AuCu3-type TmPt₃
functional: MS2
formation energy per atom: -1.07 eV per atom
expt.: formation enthalpy = -364 kJ/mol (give or take 0.022, by direct synthesis calorimetry)

L12 FePd₃
functional: HSE06+D3
formation energy per atom: -0.30 eV per atom
expt.: formation enthalpy = -63.99 kJ/mol (high-temperature direct synthesis calorimetry)

Zr₂Ag in I4/mmm
functional: PBE+D3
formation energy per atom: -0.12 eV per atom

InSb2S4Cl in C2/m
functional: LAK
formation energy per atom: -0.62 eV per atom

YNiC₂ in Amm2
functional: vdW-DF3-opt2
formation energy per atom: -0.43 eV per atom

TiCoSn in F-43m
functional: PBEsol
formation energy per atom: -0.36 eV per atom

alpha-Cs₃Sb₂Cl₉ in P321
functional: r2SCAN, corrected for spin-orbit coupling
formation energy per atom: -1.64 eV per atom

ThOSe in P4/nmm
functional: optB86b-vdW
formation energy per atom: -3.06 eV per atom

wurtz-stannite Cu₂CdSiS₄
functional: rev-vdW-DF2
formation energy per atom: -0.56 eV per atom

antifluorite Rb₂O in Fm3̄m
functional: MACE-MPA-0 (a learned potential that was trained on PBE), at its own relaxed structure and not DFT's
formation energy per atom: -0.88 eV per atom
expt.: formation enthalpy = -339 kJ/mol (298 K)

Sr(OH)₂ in Pnma
functional: rev-vdW-DF2
formation energy per atom: -1.93 eV per atom
expt.: formation enthalpy = -959 kJ/mol (298 K)

In₂Te₃ in Imm2
functional: BEEF-vdW
formation energy per atom: -0.31 eV per atom
expt.: In2Te3 (F-43m): formation enthalpy = -47.4 kcal/mol (298 K, combustion calorimetry)

CsGeB₃O₇ in Pna2₁
functional: PBE+D3
formation energy per atom: -2.26 eV per atom

Tl₂TeBr₆ in P4/mnc
functional: PBEsol
formation energy per atom: -0.58 eV per atom

Sc₃CrO₆ in R3̄
functional: LDA
formation energy per atom: -3.49 eV per atom

Cs2Hg3I8 in Cm
functional: r2SCANh
formation energy per atom: -0.86 eV per atom